DFT results

Within DFT-PBEsol, BeTe (space group Fm-3m) is found to have a bulk modulus B of 73 GPa. Experimentally, BeTe (F-43m) has a bulk modulus of 66.8 GPa.
tetragonal RbNaMgSe2 (space group No. 119) was studied in PET-OMat-S (machine-learned potential), where its bulk modulus B equals 19 GPa.
Within HSEsol+SOC, monoclinic Ca2AuGa3 (space group No. 8) is found to have a N(E) within ~0.2 eV of EF of 0.332 states/eV per atom.
orthorhombic PtPd2 (space group No. 63) (uniaxial strain ε = -1.5% along [001]) was studied in EAM (force field), where its lowest zone-center optical phonon frequency (negative if imaginary) equals 98.86 cm^-1.
Within HSE06+D3(BJ), monoclinic Bi3ScS3Te3 (space group No. 6) is found to have a formation energy from the elements of -0.8 eV per atom.
tetragonal TiMoGe (space group No. 139) was studied in vdW-DF-C09, where its N(E) within ~0.2 eV of EF equals 0.674 states/eV per atom.
Within SevenNet-0 (machine-learned potential), YRhF6 (space group R-3) is found to have a V/N of 16 Å³/atom.
2H-WS2 (space group No. 194) (-4.5% [1-100] uniaxial strain, lateral dimensions fixed) was studied in r²SCAN+D3(BJ), where its average nearest-neighbour interatomic distance equals 2.371 Å, its shortest center-to-vertex distance in the W coordination polyhedron equals 2.371 Å and its longest W–X distance (X = first-shell neighbor) equals 2.400 Å.
Within PET-OMAD-S (machine-learned potential), rhombohedral LaCuSi2 (space group No. 166) is found to have a V/N of 18 Å³/atom.
Within vdW-DF3-opt1, anti-Ruddlesden–Popper Ca4Bi2O is found to have a theoretical band gap of 0.8 eV.
Within PET-OMAD-S (machine-learned potential), NaAuSe2 (space group C2/m) (remark: without LO-TO splitting) is found to have a highest Γ-point phonon frequency of 217 cm^-1. Experiment gives NaAuSe2 (P21/c) a highest zone-centre phonon of 236 cm⁻¹ (powder, far-IR absorption).
Y6Cr2InN3 (space group C2/m) was studied in DFT-PBEsol (remark: not the ground state), where its bulk modulus B equals 76 GPa.
orthorhombic MnNi5 (space group No. 65) was studied in DFT-PBEsol, where its total magnetic moment per atom equals 1.0 μ_B/atom.
hexagonal Ti2AuNiAl2 (space group No. 187) was studied in DFT-PBEsol, where its basal-plane ρλ equals 24.89 10⁻¹⁶ Ω m², its c-axis resistivity scaling figure of merit (ρ0λ) equals 4.283 10⁻¹⁶ Ω m², its VRH Poisson's ratio equals 0.321, its longitudinal wave speed cL in a polycrystal equals 5.450 km s⁻¹, its speed of sound (shear waves, polycrystal) equals 2.801 km s⁻¹ and its elastic-constant Debye temperature TD equals 380.0 K.
tetragonal PbTiO3 (space group No. 99) (uniaxial strain ε = +2% along [100]) was studied in DFT-r2SCAN (remark: without LO-TO splitting), where its highest Γ-point phonon frequency equals 722 cm^-1. In experiments on unstrained PbTiO3 (tetragonal perovskite, P4mm), the highest zone-centre phonon is 626.8 cm⁻¹ (ceramic, 300 K, unpolarised Raman).
Within PET-MAD-S 1.6 (machine-learned potential), rhombohedral Ag5H4F (space group No. 166) is found to have a formation energy from the elements of 0.0 eV per atom.
Within DFT-PBEsol, cubic Ca3PbF8 (space group No. 221) (remark: without LO-TO splitting) is found to have a highest Γ-point phonon frequency of 390 cm^-1.
Within DD-PBE0, LiZrPtGa (space group F-43m) (+4.5% biaxial strain in the (001) plane) is found to have a theoretical min. direct gap of 1.752 eV.
tetragonal TaNb3Se2 (space group No. 99) (+1.5% (001) biaxial strain) was studied in vdW-DF3-opt2, where its V/N equals 19 Å³/atom.
tetragonal CaRhNiSi2 (space group No. 119) was studied in HISS, where its lowest zone-center optical phonon frequency (negative if imaginary) equals 177.1 cm^-1.
orthorhombic Cu2GeS3 (space group No. 44) (-2.25% [010] uniaxial strain, lateral dimensions fixed) was studied in DFT-HSE06 (remark: without LO-TO splitting), where its highest Γ-point phonon frequency equals 437 cm^-1.
trigonal Ta2CO (space group No. 164) was studied in DFT-PBEsol, where its bulk modulus B equals 285 GPa.
Within WC, hexagonal BaAgSn (space group No. 187) (remark: without LO-TO splitting) is found to have a highest Γ-point phonon frequency of 142 cm^-1.
monoclinic Li4Ag3AuS4 (space group No. 12) was studied in DFT-r2SCAN, where its CBM effective mass equals 0.52 m_e.